First-principles data

Formula  Symmetry  System  lab value  Functional  Remark  Result
ReSi18N30H11  P1  -  -  r2SCAN  -  calculated density 3.05 g/cm3; formation energy ΔEcp relative to the most competing phases 74 meV per atom; cohesive energy (E_coh) 5.28 eV/atom
YBiSnO₆  P2₁/c, monoclinic  -  -  r2SCAN+rVV10  -  calculated density 7.37 g/cm3; formation energy ΔEcp relative to the most competing phases 50 meV per atom; cohesive energy (E_coh) 5.18 eV/atom
Sn₂Ge₂Sb₅  P3̄m1, trigonal  -  -  r2SCAN+rVV10  -  V/N 28.2 Å^3/atom
Sr3Er2Ru12O36  P-3m1  -  -  r2SCAN  4f levels left out  calculated E_gap 0.94 eV
Ti₄Co₃Pd₉  P3̄m1, trigonal  double counting: fixed, bands: pbesol, kelvin: 600  -  PBEsol+DMFT at 600 K with a fixed double counting  -  spectral weight on magnetic ions normalised to the total at the poorer edge of the DMFT energy gap, assigned 0 if there is no gap or a broad band sets it 0.00 %
Mn₅S₈  F4̄3m, cubic  -  -  r2SCAN+rVV10  -  V/N 18.6 Å^3/atom
TaBF₈  P2₁, monoclinic  -  -  PET-MAD, harmonic, on a structure that the potential relaxed and DFT didn't  -  lowest Γ-point optical phonon frequency from a machine-learned potential (negative if imaginary) 36 cm^-1; ω_max(Γ) (MLIP, no LO-TO splitting) 1428 cm^-1; lowest vibrational wavenumber among modes that double the unit cell (machine-learned force field, negative when imaginary) 13 cm^-1; phonon ω_max (MLIP) 1460 cm^-1
zircon (ZrSiO₄)  -  -  density 4.7 g/cm³ (α)  r2SCAN  -  calculated density 4.63 g/cm3; formation energy ΔEcp relative to the most competing phases -41 meV per atom; cohesive energy (E_coh) 7.02 eV/atom
Co4Pd6Pt4Be  I4/mmm  -  -  r2SCAN  -  largest local moment 2.15 Bohr magnetons; spontaneous magnetization 0.59 T; absolute DOS spin polarization at EF 53 %; energy advantage of parallel spin alignment over the best alternative arrangement 6 meV per magnetic atom
TiTa2Fe4IrSn3  I-4m2  -  -  r2SCAN  -  calculated density 11.12 g/cm3; cohesive energy (E_coh) 5.25 eV/atom; DOS at the Fermi level 0.328 per eV per atom
CoGeS₄  P1, triclinic  -  -  r2SCAN+rVV10  -  calculated density 3.88 g/cm3; formation energy ΔEcp relative to the most competing phases 45 meV per atom; cohesive energy (E_coh) 3.97 eV/atom; DOS at the Fermi level 0.14 per eV per atom
MoMn2C  Cmcm  (023) surface, no spin  -  PBEsol  -  surface energy 3.18 J/m^2
SrGa₂GeN₄  P2₁, monoclinic  -  -  r2SCAN  -  ΔHf -0.50 eV/atom
Be₂(BO₃)(NO₃)  P1, triclinic  -  -  r2SCAN+rVV10  -  V/N 10.6 Å^3/atom
Lu2HgSiO6  P-1  -  -  r2SCAN+rVV10  -  net spin moment 0.00 μ_B/atom
Te₂Se₂O₃  P2₁, monoclinic  -  -  r2SCAN+rVV10  -  ΔHf -0.69 eV/atom
YCoSi₂  Cmcm, orthorhombic  (101) face, spin-paired calculation  -  r2SCAN  -  E_vac − EF 4.30 eV
K2Na7Sb3  I4/mmm  (110) surface  -  r2SCAN  -  surface energy 0.44 J/m^2
ZrMo2N4  P212121  -  -  r2SCAN  -  net spin moment 0.00 μ_B/atom
VPd₃S  Cc, monoclinic  -  -  r2SCAN  -  K0 140 GPa
FeAlO₃  C2/m, monoclinic  -  -  r2SCAN+U  -  K0 169 GPa
Ba₂NiAlN₃  P2₁/c, monoclinic  -  -  r2SCAN  -  calculated E_gap 1.20 eV
Ba₂GeSiP₄  P1̄, triclinic  -  -  r2SCAN  -  calculated density 3.99 g/cm3; formation energy ΔEcp relative to the most competing phases 162 meV per atom; cohesive energy (E_coh) 3.95 eV/atom
TlPd₂TiO₅  Cmmm, orthorhombic  -  -  r2SCAN  -  V/N 12.8 Å^3/atom
La₂PtBiSb  R3m, rhombohedral  -  -  HSE06 with spin-orbit coupling  -  HSE06+SOC band gap 0.00 eV; E_inv (HSE06, negative for inverted bands) -0.15 eV
Nb₄Ge₃  C2/c, monoclinic  -  -  r2SCAN  -  V/N 16.7 Å^3/atom
AgSbTeS  Pnma, orthorhombic  -  -  HSE06  -  calculated E_gap 0.87 eV
perovskite calcium manganese oxide  Pnma, orthorhombic  -  formation enthalpy -1238 kJ/mol (powder)  SCAN  -  ΔHf -2.69 eV/atom
SrZrSi  Cmcm, orthorhombic  -  -  r2SCAN  -  largest local moment 0.25 Bohr magnetons; spontaneous magnetization 0.00 T; absolute DOS spin polarization at EF 0.00 %; energy advantage of parallel spin alignment over the best alternative arrangement -29 meV per magnetic atom
6H-perovskite Ba₃CuRu₂O₉  Cmcm, orthorhombic  -  -  r2SCAN  -  calculated density 6.66 g/cm3; formation energy ΔEcp relative to the most competing phases -37 meV per atom; cohesive energy (E_coh) 5.21 eV/atom
SrNi₄Si  Pnma, orthorhombic  -  -  r2SCAN  -  ΔHf -0.27 eV/atom
Nb₂SeS₂  P3̄m1, trigonal  -  -  r2SCAN+rVV10  -  calculated E_gap 0.00 eV